SnPbGe$_{2}$ in Cc by r²SCAN → volume 30.2 Å³ per atom
AuInSe$_{2}$ in R$\bar{3}$m by HSE06 → volume 22.1 Å³ per atom
Cu$_{4}$Ag$_{2}$PdIn$_{3}$Sn$_{2}$ in Pm, +3% [001] uniaxial strain by r²SCAN → volume 19.6 Å³ per atom
Ga2GeN in P63/mmc, at 9 GPa by r²SCAN → volume 12.9 Å³ per atom
L12 Ni$_{3}$Ge, pressurized to 9 GPa by r²SCAN → volume 10.6 Å³ per atom
TiNb$_{2}$CrN$_{4}$ in R3m by PBEsol → volume 9.7 Å³ per atom
rock-salt InP in Fm-3m by PBEsol → volume 20.3 Å³ per atom [measured: InP (F-43m): volume 25.03 Å³/atom (diffraction)]
FeAlSi2 in Cmcm by PBEsol → volume 12.9 Å³ per atom
PdRu$_{6}$Sn$_{4}$ in P3m1 by PBEsol → volume 16.5 Å³ per atom
NaLa$_{2}$Se$_{3}$ in P$\bar{3}$m1 by vdW-DF3-opt2 → volume 27.9 Å³ per atom
Ta$_{3}$Co$_{2}$Cu$_{3}$ in P$\bar{6}$2m by PBEsol → volume 13.9 Å³ per atom
Pb$_{2}$Sn$_{2}$HgS$_{5}$ in Cm, ordering with Cm symmetry, 38% of pairs unlike by SevenNet-0 (machine-learned potential) → volume 26.6 Å³ per atom
Cs2IrF5 in P4/mmm by PBEsol → volume 21.6 Å³ per atom
Cu$_{6}$Ge in R$\bar{3}$m by PBEsol → volume 11.9 Å³ per atom
La$_{4}$TiPS$_{2}$ in P2/m by PET-OMat-S (machine-learned potential) → volume 27.3 Å³ per atom
C$_{9}$H$_{5}$F$_{3}$MoO$_{3}$ in P1, pressurized to 4 GPa by rVV10 → volume 10.0 Å³ per atom [measured: C9H5F3MoO3 (P1) at ambient pressure: volume 12.06 Å³/atom (123 K, diffraction)]
MgAg$_{2}$SnS$_{4}$ in P$\bar{4}$2m by SCAN → volume 23.6 Å³ per atom
Zn$_{3}$Hg$_{2}$S$_{4}$Te in Imm2, +0.8% equibiaxial strain in (001) by r²SCAN → volume 23.8 Å³ per atom
c-trizirconium tetranitride by PET-OMat-S (machine-learned potential) → volume 11.2 Å³ per atom [measured: volume 10.94 Å³/atom (diffraction)]
Au$_{6}$Al in R$\bar{3}$, pressurized to 5 GPa by r²SCAN → volume 16.8 Å³ per atom
Y$_{4}$Al$_{5}$Zn in Amm2, -0.5% [100] uniaxial strain by MACE-MPA-0 (machine-learned potential) → volume 22.0 Å³ per atom
bct Sn in I4/mmm by r²SCAN → volume 27.2 Å³ per atom [measured: volume 29.51 Å³/atom (diffraction)]
InNi$_{8}$CuSn$_{2}$ in P3m1 by PBEsol → volume 12.6 Å³ per atom
delta′-dititanium nitride, -1.2% [001] uniaxial strain by OFR2 → volume 12.4 Å³ per atom [measured: unstrained Ti2N (I41/amd): volume 12.58 Å³/atom (diffraction)]
Hf$_{2}$VNi$_{3}$ in R$\bar{3}$m by r²SCAN → volume 14.2 Å³ per atom
WV$_{2}$S$_{6}$ in C2/m by r2SCAN+rVV10 → volume 17.8 Å³ per atom
Hg$_{2}$Ge$_{2}$SeS in Pmm2 by PET-OMat-S (machine-learned potential) (remark: doubtful: it relaxed to a cell whose proportions differ from the given one's by over 8%) → volume 28.2 Å³ per atom
InSnS$_{3}$ in C2/m by rev-vdW-DF2 → volume 24.8 Å³ per atom
potassium lithium tungstate in I$\bar{4}$ by PBE0 → volume 19.4 Å³ per atom
BaAl$_{2}$ZrO$_{6}$ in P2$_{1}$/c, pressurized to 2.5 GPa by r²SCAN → volume 13.4 Å³ per atom
Ni$_{3}$Sb in I4/mmm by PBEsol → volume 12.4 Å³ per atom [measured: Ni3Sb (Pmmn): volume 13.02 Å³/atom (diffraction)]
VCo$_{3}$Ge$_{3}$Si in R3 by PET-OMat-S (machine-learned potential) → volume 12.8 Å³ per atom